Calculated properties

Compound; Space group; Case; measured; Theory; Remark; Result
TlGaSSe; -; neutral Tl on the Ga site (TlGa) in a sheet, 36-atom supercell; -; SCAN; doubtful; electron affinity 4.94 eV
WCu; #123; neutral H interstitial defect (H_i), Cu-rich environment, 32 atoms per supercell; -; PBE; -; defect formation energy 0.26 eV
Bi2SbAsSeTe5; Pm; -; -; PET-OMAD-S+D3(BJ) (machine-learned potential); -; bulk modulus 47 GPa
TaSi3C4; P3m1; (11-20) surface, 6.3 Å film; -; r2SCAN; doubtful: it includes the strain energy of another functional's geometry; surface energy 2.23 J/m2
rhombohedral ZnIn2S4; -; Sb dopant on a S site (SbS) (next to 3 In), doped with 6.25% antimony; ZnIn2S4 (R3m): optical gap 2.99 eV (from a fit that assumes a direct allowed transition, at 91 K, by optical absorption, on a single crystal); r2SCAN+D4; doubtful: the moment doesn't fit the electron count, so bands are partly filled on this k-mesh; "calculated widest gap near the Fermi level 0.937 eV; calculated gap between filled and empty levels 0.000 eV"
Al2TeSe; -; nanosheet; -; vdW-DF2; doubtful; electron affinity 3.34 eV
hexagonal CdTe; -; -; CdTe (wurtzite, P63mc): band gap 1.53 eV (nanostructure, micro-photoluminescence); optB88-vdW; -; calculated band gap 0.53 eV
GeSiC2; #115; Sb dopant on a Ge site (SbGe), 1/8 substitution; -; PBEsol; -; "calculated widest gap near the Fermi level 1.267 eV; calculated gap between filled and empty levels 0.000 eV"
CdZnTe2; P3m1; neutral H interstitial, 36-atom cell, from the pure elements; -; optB88-vdW; doubtful: it includes the strain energy of another functional's geometry; defect formation energy 2.12 eV
SiGeN2O; #9; -; -; HSE06@PBE; -; calculated band gap 5.49 eV
NbCo6Ge6; #191; -; -; r2SCAN; -; calculated band gap 0.00 eV
cubic TiH2; -; neutral N interstitial defect (N_i), H-rich environment, 48 atoms per supercell; -; LDA; doubtful: it includes the strain energy of another functional's geometry; defect formation energy -1.10 eV